Simulation summary

At the r2SCAN meta-GGA level, K8Sb2S9 (P-3m1) shows a ρ of 1.93 g/cm³ and an E_coh of 3.05 eV per atom.

Measurements on KHgAs (P63/mmc) find a band gap of 0.14 eV (single crystal, thermal activation fit of resistivity). At the HSE06 hybrid DFT level, KHgAs (P4/nmm) shows a computed energy gap of 0.00 eV.

According to phonons alone in r2SCAN, at 300 K, Heusler Cu2HfAl has an electron MFP at room temperature from r²SCAN of 9.3 nm.

According to r2SCAN meta-GGA, ordered LaIn0.25Al0.75 (Amm2, no. 38) (wavelength: 633, thickness: 10) has a chroma of 1, a flat-surface solar absorptance of 38 %, a luminous transmittance in daylight (10 nm film) of 19 %, a bandwidth of hyperbolic dispersion of 0.00 eV and a 633 nm reflectivity contrast between light polarizations of 3 points.

According to PBEsol, harmonic, ZrZnInAl (Pmmm, no. 47) (element: Zr) has a PBEsol rms displacement of Zr along one axis at 298 K of 0.065 Å.

According to r2SCAN meta-GGA, Na3BO3 (Cmc21, no. 36) has a ρ of 2.56 g/cm³ and an E_coh of 4.70 eV per atom.

According to r2SCAN meta-GGA, Li2PdH2 (I4/mmm, no. 139) has a ρ of 4.12 g/cm³, an E_compound − E_competing phases of -25 meV atom⁻¹ and a total DOS at the Fermi energy of 0.07 per eV per atom.

According to GGA-PBEsol, TaV3H4 (C2/m, no. 12) has a ρ of 8.43 g/cm³ and a total DOS at the Fermi energy of 0.33 per eV per atom.